How well do first-principles methods describe RbMgPO4·6H2O (Pmn21)?

Volume: experiment: 9.68 Å³/atom (293 K, diffraction) | calculated: r2SCAN+rVV10 9.24 Å³/atom